Within Vashishta (force field), beta-quartz O2Si (under an applied pressure of 10 GPa) is found to have a volume of 11.5 Å³ per atom. In the lab, O2Si (P6222) at ambient pressure shows a volume of 13.23 Å³/atom (diffraction).
Within PET-OMAD-S (machine-learned potential), HfN4Si2 (space group No. 11) is found to have a volume of 12.2 Å³ per atom.
CdS (space group No. 194) was studied in DFT (PBE), where its volume equals 21.1 Å³ per atom. Measurements on CdS (F-43m) find a volume of 24.81 Å³/atom (diffraction).
BiSbTe3 (space group No. 160) (under an applied pressure of 8 GPa) was studied in DFT (PBEsol), where its volume equals 27.5 Å³ per atom.
33R-CSi (uniaxially strained by +0.8% along [0001]) was studied in Tersoff (force field), where its volume equals 10.2 Å³ per atom. Experimentally, unstrained CSi (P3m1) has a volume of 10.34 Å³/atom (diffraction).
BeCdO8V4 (space group No. 216) was studied in SevenNet-l3i5 (machine-learned potential), where its volume equals 11.2 Å³ per atom.
ZrNb (space group Cmmm) was studied in DFT (PBEsol), where its volume equals 19.4 Å³ per atom.
Within Stillinger-Weber (force field), Cd2SSe (space group No. 156) ((0001) plane strained biaxially by -1%) is found to have a volume of 25.8 Å³ per atom.
Within rVV10, MgSe2Sn (space group No. 187) is found to have a volume of 33.0 Å³ per atom.
Al2NbO8Ta (space group No. 8) ((010) plane strained biaxially by +1%) was studied in DFT (PBE), where its volume equals 12.2 Å³ per atom.
Within DFT (PBE), Ba2FeO6Ta (space group No. 225) is found to have a volume of 13.8 Å³ per atom.
rock salt NNb was studied in revTPSS, where its volume equals 11.0 Å³ per atom. Measurements on it find a volume of 10.57 Å³/atom (diffraction).